Calculated properties

Mg₄Hg₃Se₃Te₄ (space group R3m, #160) was studied in DFT (PBEsol), where its calculated band gap equals 0.19 eV. intermetallic V₅Pt₃ (space group P4̄m2, #115) was studied in DFT (PBEsol), where its density of states within about 0.2 eV of the Fermi level equals 1.384 states/eV per atom. Within PET-MAD-S 1.6 (machine-learned potential), intermetallic Nb₆AlGa (space group Pm3̄, #200) is found to have a volume of 17.4 Å³ per atom. Within SevenNet-l3i5 (machine-learned potential), Sb₄MnSe₈ (space group R3̄m, #166) (ε_biax = +2.4% in the (0001) plane, all other strains zero) is found to have an energy relative to the unstrained cell of 8.513 meV/atom and a mean in-plane stress, positive in tension of 1.991 GPa. the palladium cobalt germanide PdCo₇Ge₄ (space group P3̄m1, #164) was studied in HISS, where its density of states within about 0.4 eV of the Fermi level equals 0.428 states/eV per atom. Within rVV10, 1T-TiTe2 (space group P-3m1) (-3% biaxial strain in the (11-20) plane) is found to have a volume of 26.9 Å³ per atom. In experiments on unstrained TiTe2 (P-3m1), the volume is 26.76 Å³/atom (diffraction). Within DFT (PBEsol), a sheet of Hf3TeSeS4 is found to have a hole mass (harmonic mean over directions) of 0.221 m_e. Within DFT (r2SCAN), intermetallic Gd₃Pd₃AlGa₂ (space group Amm2, #38) (with the lattice vectors of Gd₃Ni₃AlGa₂) is found to have a density of states within about 0.2 eV of the Fermi level of 0.600 states/eV per atom, a spin polarisation near the Fermi level of 1.92 % and a largest spin moment on one atom of 6.875 μB. Ba₃ZnTaNbO₉ (space group P3m1, #156) was studied in evGW0@r²SCAN, where its calculated smallest direct gap equals 5.269 eV. the strontium molybdenum tungsten oxide Sr₆MoW₃O₁₈ (space group R3, #146) was studied in hybrid DFT (HSE06), where its calculated smallest direct gap equals 4.617 eV. Pb₂W₂S₃Se₅ (space group P3m1, #156) was studied in hybrid DFT (HSE06), where its calculated band gap equals 0.00 eV. Within hybrid DFT (HSE06), the hafnium titanium oxide HfTiO₄ (space group P4̄2₁m, #113) (-0.5% (001) biaxial strain) is found to have a calculated band gap of 3.89 eV. Measurements on HfTiO4 (orthorhombic, Pbcn) find an optical gap of 3.42 eV (nanostructure, nanocrystalline sputtered film, allowed indirect transition, optical transmission). Within hybrid DFT (HSE06), the manganese tantalum sulfide Mn₂TaS₄ (space group C2/m, #12) is found to have a largest spin moment on one atom of 4.046 μB. NbMn3Ga2C2 (space group P3m1) (spins alternating (11-20) planes) was studied in SOGGA, where its density of states within about 0.4 eV of the Fermi level equals 0.803 states/eV per atom and its largest spin moment on one atom equals 1.748 μB. intermetallic Nb₂Ti₃Mo₄ (space group P3̄m1, #164) was studied in DFT (PBEsol), where its elastic constant C33 equals 292.6 GPa, its elastic constant C44 equals 63.09 GPa, its Poisson's ratio (Hill average) equals 0.361, its longitudinal speed of sound in a polycrystal equals 5.683 km/s, its transverse speed of sound in a polycrystal equals 2.651 km/s and its elastic Debye temperature equals 353.4 K. Zn₂SeS (space group Pmc2₁, #26) was studied in G0W0+BSE, where its median energy of the optical transitions equals 5.316 eV. Mg2Sc2Co (space group I4/mmm) was studied in DFT (PBEsol) (remark: doubtful: the k-mesh, or the interpolation on it, may be too coarse), where its net moment equals 0.11 μB per atom. intermetallic YHg₂Al₂ (space group I4/mmm, #139) was studied in DFT (r2SCAN), where its density of states within about 0.2 eV of the Fermi level equals 0.223 states/eV per atom. intermetallic W₅Co (space group Cmmm, #65) (-1.5% [100] uniaxial strain) was studied in PET-OMat-S (machine-learned potential), where its energy relative to the unstrained cell equals 3.003 meV/atom and its uniaxial stress, positive in tension equals -4.075 GPa. SrGe₂I₆ (space group C2/m, #12) (-2% (001) biaxial strain) was studied in DFT (r2SCAN), where its mean electron mass equals 0.46 electron masses. Within LAK, the strontium indium oxide Sr₃In₄O₉ (space group R32, #155) (remark: doubtful: it includes the strain energy of another functional's geometry) is found to have an energy of formation of -2.35 eV per atom. the titanium zirconium ruthenium nitride Ti₂ZrRuN₄ (space group P6̄m2, #187) was studied in PET-MAD-S 1.6 (machine-learned potential), where its volume equals 10.4 Å³ per atom. Within HSE06+BSE, Cd₂BiSbO₆ (space group R3̄, #148) is found to have a median energy of the optical transitions of 6.093 eV. InGa3N3Sb (space group Cm) (-2.4% biaxial strain in the (001) plane) was studied in SevenNet-l3i5 (machine-learned potential), where its energy relative to the unstrained cell equals 3.335 meV/atom and its mean in-plane stress, positive in tension equals -1.154 GPa.